First-principles data

- AlBP₂ (P3m1, no. 156): PBEsol (remark: without LO-TO splitting) maximum zone-center phonon frequency (no LO-TO splitting) 694 1/cm
- CaMg2 (P63/mmc): PBEsol (remark: without LO-TO splitting) maximum zone-center phonon frequency (no LO-TO splitting) 285 1/cm
- L12 ScPt₃ (Pm3̄m, no. 221): PET-MAD-S 1.6 (machine-learned potential) (remark: without LO-TO splitting) maximum zone-center phonon frequency (no LO-TO splitting) 212 1/cm
- BaPb₂P₂ (P3̄m1, no. 164): LDA (remark: without LO-TO splitting) maximum zone-center phonon frequency (no LO-TO splitting) 218 1/cm
- TiTaAl₂ (I4/mmm, no. 139): PBEsol (remark: without LO-TO splitting) maximum zone-center phonon frequency (no LO-TO splitting) 321 1/cm
- L12 TaCo3 (Pm-3m): EAM (force field) (remark: without LO-TO splitting) maximum zone-center phonon frequency (no LO-TO splitting) 285 1/cm
- InCu₂Sn (P6̄m2, no. 187): r2SCAN (remark: without LO-TO splitting) maximum zone-center phonon frequency (no LO-TO splitting) 221 1/cm
- cubic trilithium bismuthide: PBEsol (remark: without LO-TO splitting) maximum zone-center phonon frequency (no LO-TO splitting) 323 1/cm
- orthorhombic iron diselenide: PBEsol (remark: without LO-TO splitting) maximum zone-center phonon frequency (no LO-TO splitting) 327 1/cm
- CrB-type calcium monosilicide, +1.6% biaxial strain parallel to (001): PBEsol (remark: without LO-TO splitting) maximum zone-center phonon frequency (no LO-TO splitting) 382 1/cm [measured: CaSi (Cmcm): highest zone-centre phonon 355.9 cm⁻¹ (film, micro-Raman at room temperature)]
- LuCu2Si2 (I4/mmm): PBEsol (remark: without LO-TO splitting) maximum zone-center phonon frequency (no LO-TO splitting) 488 1/cm
- TiNbN₂ (P6̄m2, no. 187): PET-OMat-S (machine-learned potential) (remark: without LO-TO splitting) maximum zone-center phonon frequency (no LO-TO splitting) 614 1/cm
- In₂PAs (P3m1, no. 156): PET-OMAD-S (machine-learned potential) (remark: without LO-TO splitting) maximum zone-center phonon frequency (no LO-TO splitting) 297 1/cm
- MgLi₂In (Fm3̄m, no. 225): PET-OMAD-S (machine-learned potential) (remark: without LO-TO splitting) maximum zone-center phonon frequency (no LO-TO splitting) 330 1/cm
- hexagonal La2O2S (P-3m1): PBEsol (remark: without LO-TO splitting) maximum zone-center phonon frequency (no LO-TO splitting) 404 1/cm
- Zr₂RuN (P6₃/mmc, no. 194): PBEsol (remark: without LO-TO splitting) maximum zone-center phonon frequency (no LO-TO splitting) 507 1/cm
- Cu3Au-type PtCu₃, +1.5% biaxial strain parallel to (111): PBE (remark: without LO-TO splitting) maximum zone-center phonon frequency (no LO-TO splitting) 217 1/cm
- InAl2N3 (P3m1): PBEsol (remark: without LO-TO splitting) maximum zone-center phonon frequency (no LO-TO splitting) 779 1/cm
- B2 PdCu (Pm3̄m, no. 221): r2SCAN (remark: without LO-TO splitting) maximum zone-center phonon frequency (no LO-TO splitting) 213 1/cm
- half-Heusler ZrNiGe: PBEsol (remark: without LO-TO splitting) maximum zone-center phonon frequency (no LO-TO splitting) 254 1/cm
- In4P3As (R3m): PET-OMAD-S (machine-learned potential) (remark: without LO-TO splitting) maximum zone-center phonon frequency (no LO-TO splitting) 324 1/cm
- disodium oxide (Fm3̄m, no. 225), under 5 GPa: PBEsol (remark: without LO-TO splitting) maximum zone-center phonon frequency (no LO-TO splitting) 336 1/cm
- LuZnSn (F4̄3m, no. 216): PBEsol (remark: without LO-TO splitting) maximum zone-center phonon frequency (no LO-TO splitting) 181 1/cm
- CaGaSiH (P3m1, no. 156): PBEsol (remark: without LO-TO splitting) maximum zone-center phonon frequency (no LO-TO splitting) 1152 1/cm